DFT results

PBEsol+D3(BJ) gives orthorhombic CuSbF2Br2 [Pmn2_1, #31] (remark: doubtful: it includes the strain energy of another functional's geometry) an enthalpy of formation of -1.2 eV atom⁻¹.
MACE-MPA-0 (machine-learned potential) predicts that orthorhombic CoPdSi2 [Pmn2_1, #31] has a VRH shear modulus G of 70.55 GPa and a VRH Young's modulus of 186.2 GPa.
DFT (PBE) gives a 2D sheet of Sb2Se2Te (under an in-plane biaxial strain of -1.5%) an average distance from each atom to its closest neighbor of 2.912 Å, a distance between the outermost atomic planes of 7.097 Å, a shortest Te–X distance (X in the first shell) of 2.969 Å and a distance from Te to its farthest first-shell neighbor of 2.969 Å.
DFT (PBEsol) predicts that orthorhombic SnSi2CGe2 [Imm2, #44] ((001) biaxial strain, ε = -1%) has an atomic volume of 19 A^3/atom.
LDA (VWN) gives trigonal nickel ditelluride [P-3m1, #164] (constrained to the PdTe2 lattice) a N(E) within ~0.2 eV of EF of 0.544 states/eV per atom and an average vF of 5.253 10⁵ m/s.
MACE-MPA-0 (machine-learned potential) gives hexagonal Cs6AuCuO2 [P-6m2, #187] an atomic volume of 39 A^3/atom.
DFT (LDA) gives hexagonal tungsten disulfide [P6_3/mmc, #194] a theoretical electronic band gap of 0.8 eV. Measurements on it find a band gap of 1.35 eV (layer-type).
PBE+D3(BJ) gives trigonal ordered TlGaS0.5Se1.5 [P3m1, #156] a ρ of 6.408 g/cm³, an average distance from each atom to its closest neighbor of 2.569 Å, a cell parameter a of 3.902 Å, a unit-cell parameter c of 16.06 Å and an avg. NN distance at the Tl site (4 neighbors) of 2.675 Å.
r²SCAN+D3(BJ) gives monoclinic BiSbSe3 [Cm, #8] a theoretical electronic band gap of 0.4 eV.
PET-MAD-S 1.6+D3(BJ) (machine-learned potential) gives monoclinic GeSi2N4 [Cc, #9] an atomic volume of 10 A^3/atom.
hybrid DFT (HSE06) gives triclinic ordered Sb2Se0.5Te2.5 [P1, #1] a theoretical direct band gap of 0.362 eV.
SevenNet-0 (machine-learned potential) gives tetragonal InBa2NbO6 [P4/mmm, #123] a bulk modulus of 128 GPa.
DFT (LDA) gives tetragonal PbCaZr2O6 [I-42m, #121] a directional harmonic mean hole mass ⟨1/mh*⟩⁻¹ of 1.159 m0.
MACE-MPA-0 (machine-learned potential) predicts that rhombohedral ordered In1.5Al0.5O3 [R3, #146] has a second-order elastic constant C44 of 71.90 GPa, a Poisson's ratio (Hill) of 0.301, an aggregate compressional wave velocity VP of 6.383 km/s, a vt (polycrystal) of 3.403 km/s and a Debye temperature from elastic constants of 495.8 K.
DFT (PBE) predicts that t-selenium (remark: doubtful) has a cell parameter a of 4.510 Å. Experiment gives Se (P3121) a = 4.364, c = 4.959 Å (trigonal (A8)).
optB88-vdW predicts that monoclinic CoPd3Ge2Si2 [Pm, #6] (P = 9 GPa) has a theoretical electronic band gap of 0.0 eV.
DFT (PBEsol) predicts that Ti3MoAl8 [Imm2] (-1.5% biaxial strain in the (001) plane) has an atomic volume of 15 A^3/atom.
DFT (LDA) predicts that In4Ga2P3As3 [Cm] (-3% biaxial strain in the (001) plane) has an atomic volume of 23 A^3/atom.
DFT (PBEsol) predicts that orthorhombic Ta2W2Mo [Fmm2, #42] (under uniaxial strain of -0.8% in the [001] direction) has a N(E) within ~0.2 eV of EF of 0.547 states/eV per atom, an E_strain of 1.002 meV/atom and an applied uniaxial stress (σ > 0 for tension) of -2.301 GPa.
DFT (PBE) gives tetragonal ordered AlSb0.5As0.5 [P-4m2, #115] (remark: doubtful) an ε∞ (isotropic average) of 11.35 and a polarization-averaged long-wavelength refractive index of 3.369.
SevenNet-l3i5 (machine-learned potential) predicts that monoclinic ordered Ge1.5Si1.5N4 [Pm, #6] ((100) biaxial strain, ε = -0.5%) has an E_strain of 0.653 meV/atom and a half-trace of the in-plane stress tensor (compression negative) of -1.802 GPa.
DFT (PBEsol) gives orthorhombic CsCu2Cl3 [Cmcm, #63] ((001) biaxial strain, ε = +1.6%) a directional harmonic mean hole mass ⟨1/mh*⟩⁻¹ of 3.203 m0, an E_strain of 0.235 meV/atom and a half-trace of the in-plane stress tensor (compression negative) of 0.255 GPa.
DFT (LDA) gives MoAsBr [R3m] (at 0.5 GPa) a softest optical mode frequency at q = 0 (negative if unstable) of 149.6 1/cm.
SCAN gives hexagonal Fe3GeS4O [P-6m2, #187] ((0001) biaxial strain, ε = +2.4%) a N(E) within ~0.2 eV of EF of 0.526 states/eV per atom, a spin polarisation near the Fermi level of -85.87 % and a largest local spin magnetic moment μ_spin of 3.555 μB.
DFT (PBE) predicts that cubic calcium titanate has an atomic volume of 12 A^3/atom. Experimentally, CaTiO3 (Pnma) has a volume of 11.18 Å³/atom (298 K, diffraction).
optB88-vdW predicts that cubic Rb4HfSe4 [P-43m, #215] (remark: doubtful: it includes the strain energy of another functional's geometry) has an enthalpy of formation of -1.3 eV atom⁻¹.
DFT (PBE) predicts that W6ZnSiS6 [P-6] has a theoretical electronic band gap of 0.0 eV.
DFT (PBE) predicts that CaCuOS [Pmmm] (at 10 GPa) has a cell parameter a of 3.408 Å, a length of lattice vector b of 4.087 Å, a unit-cell parameter c of 4.274 Å, a ρ of 4.231 g/cm³, an average distance from each atom to its closest neighbor of 2.221 Å and a shortest Ca–X distance (X in the first shell) of 2.661 Å.
DFT (PBEsol) predicts that rhombohedral CeZr [R-3m, #166] ((0001) biaxial strain, ε = +1%) has a N(E) within ~0.2 eV of EF of 2.443 states/eV per atom, an average vF of 2.666 10⁵ m/s, an E_strain of 1.481 meV/atom and a half-trace of the in-plane stress tensor (compression negative) of 1.170 GPa.
SCAN gives rhombohedral ordered Sn0.1Si0.9 [R3m, #160] (remark: doubtful: it includes the strain energy of another functional's geometry) an enthalpy of formation of 0.1 eV atom⁻¹.
PBE+U predicts that hexagonal Gd3Co11Si4 [P6/mmm, #191] has an atomic volume of 14 A^3/atom.
CHGNet 0.3.0+D3(BJ) (machine-learned potential) gives orthorhombic ordered AlP0.5As0.25Sb0.25 [Pmm2, #25] a softest optical mode frequency at q = 0 (negative if unstable) of 30.19 1/cm.